DFT results

K6OSI2 in Fm-3m | DFT (PBEsol) | electron band mass: 0.32 m₀
TaPtAl in F-43m, uniaxial strain ε = -2.4% along [110] | mBEEF | calculated Eg (direct): 0.210 eV
Cu2HgSnSe2Te2 in Fmm2 | PET-OMat-S (machine-learned potential) | enthalpy of formation: -0.2 eV per atom
LiIr in P-6m2 | OFR2 | calculated bandgap energy: 0.0 eV
Zr4SiGe in I422 | HSE06 hybrid DFT | DOS near EF (about ±0.4 eV): 0.348 states/eV per atom | Γ-point frequency of the computational cell's topmost phonon branch: 324.3 1/cm | ΔE_mix vs. I4/mcm Zr2Si and I4/mcm Zr2Ge: 2.706 meV per atom
SrPtSi3 in Fmm2 | r2SCAN meta-GGA | cell volume per atom: 18 Å3/atom
Sr2ZnBiAs in Cmc2_1 | r2SCAN meta-GGA | crystallographic density Dx: 5.600 g/cc | mean nearest-neighbour (NN) spacing: 2.791 Å | unit cell dimension a: 4.475 Å | b-axis length: 18.77 Å | c-axis lattice parameter: 7.407 Å | average distance from the Bi site to its 2 nearest neighbors: 2.708 Å
potassium metaarsenate in R-3 | PET-OMat-S (machine-learned potential) (remark: without LO-TO splitting) | maximum zone-center phonon frequency (no LO-TO splitting): 695 1/cm
Zr4InSnN2 in P-6m2 | WC | calculated bandgap energy: 0.0 eV
Al3AsSb2 in P3m1, at 2 GPa | r2SCAN meta-GGA (remark: without LO-TO splitting) | maximum zone-center phonon frequency (no LO-TO splitting): 374 1/cm
AgGa2AsSe2 in I-4m2 | PET-MAD-S 1.6 (machine-learned potential) | isotropic shear modulus μ (Hill approximation): 23.50 GPa | polycrystalline Young's modulus (Hill): 61.87 GPa | stiffness matrix element C11: 95.72 GPa | stiffness matrix element C12: 24.03 GPa | stiffness matrix element C13: 45.03 GPa | stiffness matrix element C33: 86.78 GPa
ScGaAl2N4 in Cmmm, uniaxial strain ε = -1.2% along [100] | TM | calculated Eg (direct): 2.349 eV
InB4N5 in Imm2, at 1.5 GPa | PET-OMat-S (machine-learned potential) | cell volume per atom: 7 Å3/atom
CdI2-type silicon disulfide | rev-vdW-DF2 | lowest q = 0 optical phonon frequency ν_opt (minus sign if imaginary): 228.8 1/cm | direction-averaged lattice contribution to the thermal conductivity at room temperature: 22.38 W/mK | lattice contribution to the thermal conductivity normal to the c axis at room temperature: 32.27 W/mK | lattice thermal conductivity parallel to c (300 K): 2.613 W/mK | average lattice thermal conductivity of the isotopically pure crystal at room temperature: 22.69 W/mK
MoPt in Pmma, uniaxial strain ε = -0.5% along [001] | r2SCAN meta-GGA | lowest q = 0 optical phonon frequency ν_opt (minus sign if imaginary): 96.79 1/cm
PtCuZn4 in C2/m | HSE06 hybrid DFT | DOS near EF (about ±0.2 eV): 0.231 states/eV per atom
ZnGa2STeSe2 in P1 | DFT (PBEsol) | total (electronic + ionic) dielectric constant: 11
Ag2Rh5 in I4/mmm | HSE06 hybrid DFT | DOS near EF (about ±0.2 eV): 0.716 states/eV per atom
ZrGaCd2 in I4/mmm, lattice fixed to that of ZrGaTl2 | r2SCAN meta-GGA | mean nearest-neighbour (NN) spacing: 2.953 Å | average distance from the Cd site to its 12 nearest neighbors: 3.161 Å
Fr2CsCuF6 in Fm-3m | DFT (PBEsol) | incompressibility: 35 GPa
ZnZr3N4 in I4/mmm | r2SCAN+D3(BJ)+SOC | enthalpy of formation: -1.6 eV per atom
TiW4 in R-3m | PET-OMat-S (machine-learned potential) | incompressibility: 252 GPa
K2Na2SeTe in P4mm | r2SCAN meta-GGA | direction-averaged lattice contribution to the thermal conductivity at room temperature: 1.255 W/mK | lattice contribution to the thermal conductivity normal to the c axis at room temperature: 1.443 W/mK | lattice thermal conductivity parallel to c (300 K): 0.878 W/mK | average lattice thermal conductivity of the isotopically pure crystal at room temperature: 1.260 W/mK
RePt3 in I4/mmm | r2SCAN meta-GGA | basal-plane ρλ: 6.598 10⁻¹⁶ Ω m² | (ρλ)_c: 16.03 10⁻¹⁶ Ω m²
Gd2MnNi2 in Immm | MACE-MPA-0 (machine-learned potential) (remark: doubtful: it relaxed to a cell whose proportions differ from the given one's by over 8%) | incompressibility: 69 GPa
Zr2Al in I4/mmm | r2SCAN meta-GGA | crystallographic density Dx: 5.590 g/cc | mean nearest-neighbour (NN) spacing: 2.988 Å | unit cell dimension a: 3.101 Å | c-axis lattice parameter: 12.94 Å | average distance from the Zr site to its 8 nearest neighbors: 3.045 Å [expt.: Zr2Al (phase not stated): density 5.654 g/cm³ (X-ray density)]
Rb2CuBr3Cl in Amm2 | DFT (PBEsol) (remark: not the ground state) | lowest q = 0 optical phonon frequency ν_opt (minus sign if imaginary): 43.40 1/cm
BaSr2In4O9 in R32 | DFT-LDA (remark: doubtful: it includes the strain energy of another functional's geometry) | enthalpy of formation: -2.3 eV per atom
MgRuNi2C in P4/mmm | r2SCAN meta-GGA | enthalpy of formation: -0.1 eV per atom
ZrS3 in P21/m, +1.5% uniaxial strain along [100] | r2SCAN+D3(BJ) | unit cell dimension a: 5.211 Å | b-axis length: 3.626 Å | c-axis lattice parameter: 8.960 Å | crystallographic density Dx: 3.706 g/cc | mean nearest-neighbour (NN) spacing: 2.330 Å | d_min(Zr–first shell): 2.600 Å [expt.: ZrS3 (P21/m): a = 5.134, b = 3.636, c = 9.003 Å (powder XRD, on the paper's own axes); unstrained ZrS3 (monoclinic, P21/m): density 3.66 g/cm³ (298 K)]
MgScCu4 in F-43m | r2SCAN meta-GGA | cell volume per atom: 14 Å3/atom
NbAu2Ga in Cmmm | HSE03 | DOS near EF (about ±0.4 eV): 0.436 states/eV per atom